DFT results

According to DFT-PBEsol, rock-salt ZrN in Fm-3m (remark: doubtful) has a volume per atom of 12 Å³/atom. Experimentally, it has a volume of 11.99 Å³/atom (diffraction).
According to PET-OMat-S (machine-learned potential), ordered Ge1.5Si1.5N4 in P-6, no. 174 has a volume per atom of 12 Å³/atom.